Calculated properties

PET-OMAD-S (machine-learned potential) predicts that MgPbSe2 in No. 164 has a lowest zone-centre optic mode frequency (negative when imaginary) of 62.84 cm^-1.
hybrid DFT (HSE06) predicts that RbK2Cu3As2 in R-3m has a theoretical energy gap of 2.07 eV.
DFT-LDA gives Si3P4 in Fd-3m (remark: doubtful) an electronic density of states near the Fermi level (within about 0.4 eV) of 0.373 states/eV per atom.
rev-vdW-DF2 gives 1T-HfSe2 (under 3 GPa) (remark: doubtful: the gap is so narrow that the bands may be crossed or inverted) a theoretical E_g (direct) of 1.226 eV. Measurements on HfSe2 (1T, P-3m1) at ambient pressure find a smallest direct gap of 2.02 eV (reflectivity).
DFT (r2SCAN) predicts that YMg5Pd3Zn3 in Imm2 has a volume of 17.5 Å^3/atom.
DFT (r2SCAN) predicts that MoWAl in Cmcm has a ρ_calc of 11.01 g/cm3, a mean nearest-neighbour distance of 2.681 Å, a cell length a of 3.174 Å, a lattice constant b of 13.04 Å, a unit cell dimension c of 4.474 Å and a mean Mo-site bond distance (CN = 8) of 2.715 Å.
hybrid DFT (HSE06) predicts that NaZr2PTe2 in R-3m (on the lattice of NaZr2AsTe2) has a theoretical energy gap of 0.00 eV.
DFT (r2SCAN) gives IrRhZnGa in F-43m an electronic density of states near the Fermi level (within about 0.2 eV) of 0.237 states/eV per atom and an average electron speed at the Fermi level of 9.472 10⁵ m/s.
hybrid DFT (HSE06) gives BaSrPdPtH8 in No. 8 a theoretical energy gap of 2.74 eV.
r2SCAN+rVV10 predicts that Nb4CuAgAl6 in No. 12 has a volume of 15.9 Å^3/atom.
DFT (r2SCAN) gives Mo2N in No. 162 a ρ_calc of 9.349 g/cm3, a mean nearest-neighbour distance of 2.068 Å, a cell length a of 5.130 Å, a unit cell dimension c of 4.814 Å and a mean Mo-site bond distance (CN = 3) of 2.090 Å. In experiments on Mo2N (phase not stated), the density is 9.46 g/cm³.
MACE-MPA-0 (machine-learned potential) gives PdPt2Te3Se3 in No. 146 a formation energy from the elements of -0.38 eV atom⁻¹.
SCAN predicts that Ta2AuAl in No. 139 has a volume of 16.3 Å^3/atom.
DFT (PBEsol) predicts that Fe2RuCd3 in P4/mmm has an electronic density of states near the Fermi level (within about 0.2 eV) of 0.839 states/eV per atom, a spin polarization near the Fermi level of -61.44 % and a maximum site-projected spin moment of 2.647 Bohr magnetons.
DFT (r2SCAN) predicts that Al in R-3m (remark: doubtful: two programs disagree under PBEsol) has a mean nearest-neighbour distance of 2.611 Å and a cell length a of 7.100 Å.
MS1 gives RbRhSe2 in No. 160 a volume of 24.4 Å^3/atom.
DFT (PBEsol) predicts that Hf2Zr2TiCrN6 in No. 5 (remark: not the ground state) has an electronic density of states near the Fermi level (within about 0.4 eV) of 0.431 states/eV per atom, a spin polarization near the Fermi level of 14.92 %, an isotropic shear modulus μ (Hill approximation) of 154.1 GPa, a VRH-averaged elastic modulus E of 387.9 GPa, a maximum zone-centre vibrational frequency of the computational cell of 600.5 cm^-1 and a maximum site-projected spin moment of 2.094 Bohr magnetons.
MACE-MPA-0 (machine-learned potential) predicts that Ba2YZrO6 in No. 12 (+2.4% biaxial (001) strain at constant perpendicular cell length) has a strain-induced change in total energy of 12.97 meV atom⁻¹ and a ⟨σ_∥⟩ (tension positive) of 5.073 GPa.
DFT (r2SCAN) predicts that HfNiP in P-6m2 (-2.4% biaxial strain in the (0001) plane) has a lowest zone-centre optic mode frequency (negative when imaginary) of 135.3 cm^-1.
MACE-MPA-0 (machine-learned potential) predicts that Zr3ScCd4 in No. 107 (using the Zr3ScAu4 cell parameters) has a lowest zone-centre optic mode frequency (negative when imaginary) of 26.72 cm^-1.
DFT (PBEsol) gives BaSr2Sb2 in No. 164 a cell length a of 5.634 Å, a unit cell dimension c of 7.086 Å, a ρ_calc of 4.741 g/cm3 and a mean nearest-neighbour distance of 3.372 Å.
r2SCAN+D4 predicts that In5N4P in R3m (-2.25% uniaxial strain along [0001]) has an electronic density of states near the Fermi level (within about 0.2 eV) of 0.065 states/eV per atom, a strain-induced change in total energy of 5.023 meV atom⁻¹ and a uniaxial stress (tension positive) of -4.048 GPa.
DFT (r2SCAN) gives Ba2AgCuTe2F2 in No. 115 a theoretical E_g (direct) of 1.773 eV.
N12 predicts that NaAuAl2Se4 in No. 82 has a directional harmonic mean hole mass ⟨1/m_h*⟩⁻¹ of 1.454 m₀ and a maximum zone-centre vibrational frequency of the computational cell of 358.5 cm^-1.